Calculated properties

When CuAu-ordered InGaSb2 (P-4m2) is calculated with GGA-PBEsol, the average volume per atom is 31.5 Å3/atom.

We ran GGA-PBE on orthorhombic zirconium tungsten titanium silicide (Zr₂W₃Ti₃Si₈) (Pmm2, #25) (uniaxial strain ∥ [001]: +0.5%) and found that its average volume per atom is 15.8 Å3/atom.

We ran GGA-PBEsol on orthorhombic barium yttrium manganese oxide (BaY₂MnO₅) (Immm, #71) (uniaxial strain ∥ [100]: -0.8%) and found that its average volume per atom is 13.6 Å3/atom.

In the lab, unstrained CsO2 (I4/mmm) shows a volume of 24.55 Å³/atom (diffraction). When tetragonal caesium superoxide (under biaxial strain of +2% in the (001) plane) is calculated with SCAN, the average volume per atom is 23.6 Å3/atom.

Experiment gives unstrained SiS2 (I-42d) a volume of 21.34 Å³/atom (diffraction). When tetragonal silicon(IV) sulfide (I4̄2d, #122) (uniaxial strain ∥ [100]: -4.5%) is calculated with GGA-PBE, the average volume per atom is 22.3 Å3/atom.

When α-tricadmium tellurate (under biaxial strain of -1.5% in the (010) plane) is calculated with PET-MAD-S 1.6 (machine-learned potential), the average volume per atom is 12.3 Å3/atom.

When cubic Mg-Al compound MgAl₂ (Fd3̄m, #227) is calculated with MEAM (force field), the average volume per atom is 19.0 Å3/atom.

When In4AlAs5 (R3m) is calculated with LDA, the average volume per atom is 26.7 Å3/atom.

We ran GGA-PBE on YSbTe4 (P-6m2) (at 3 GPa) and found that its average volume per atom is 31.2 Å3/atom.

We ran PBE+D3(BJ) on tetragonal tin magnesium sulfide (SnMgS₂) (I4mm, #107) and found that its average volume per atom is 21.1 Å3/atom.

As measured, Te (P3221) has a volume of 33.77 Å³/atom (diffraction). When trigonal tellurium (P3₂21, #154) is calculated with GGA-PBE, the average volume per atom is 34.6 Å3/atom.

We ran AM05 on CdPbBi2 (P-4m2) (at 2 GPa) and found that its average volume per atom is 37.4 Å3/atom.

When trigonal niobium molybdenum nitride (NbMoN₂) (P3̄m1, #164) (under biaxial strain of +1% in the (112̄0) plane) is calculated with GGA-PBE, the average volume per atom is 10.7 Å3/atom.

We ran SevenNet-0 (machine-learned potential) on rhombohedral zinc hafnium oxide (ZnHfO₃) (R3c, #161) and found that its average volume per atom is 11.8 Å3/atom.

Experiment gives MgAg3 (Pm-3m) a volume of 17.34 Å³/atom (diffraction). We ran r²SCAN on L12 MgAg₃ (Pm3̄m, #221) and found that its average volume per atom is 17.5 Å3/atom.

Experiment gives Ag3In (Pm-3m) a volume of 17.79 Å³/atom (diffraction). When α′-Ag₃In is calculated with revPBE, the average volume per atom is 19.6 Å3/atom.

When hexagonal tin germanide (SnGe) (P6₃mc, #186) is calculated with GGA-PBEsol, the average volume per atom is 28.8 Å3/atom.

In the lab, CrN (Fm-3m) shows a volume of 8.92 Å³/atom (diffraction). We ran LAK on CrN (I4/mmm) and found that its average volume per atom is 9.3 Å3/atom.

We ran GGA-PBE on orthorhombic barium zirconium titanium oxide (Ba₃ZrTi₂O₉) (Cmmm, #65) (uniaxial strain ∥ [100]: +3%) and found that its average volume per atom is 13.9 Å3/atom.

We ran PBE+U on monoclinic calcium manganese oxide (CaMn₅O₈) (C2, #5) and found that its average volume per atom is 12.4 Å3/atom.

We ran PET-OMat-S (machine-learned potential) on rhombohedral cerium tin lead oxide (Ce₂SnPbO₆) (R3, #146) (under biaxial strain of +1% in the (0001) plane) (remark: doubtful) and found that its average volume per atom is 18.3 Å3/atom.

When trigonal NbSi₅C₆ (P3m1, #156) is calculated with GFN1-xTB (tight binding), the average volume per atom is 11.7 Å3/atom.

When In4Te2SeS (P3m1) is calculated with PBE+D3(BJ), the average volume per atom is 31.4 Å3/atom.

We ran LDA on hexagonal titanium tungsten nitride (TiWN₂) (P6̄m2, #187) (P6̄m2 ordering, 25% unlike pairs) and found that its average volume per atom is 9.6 Å3/atom.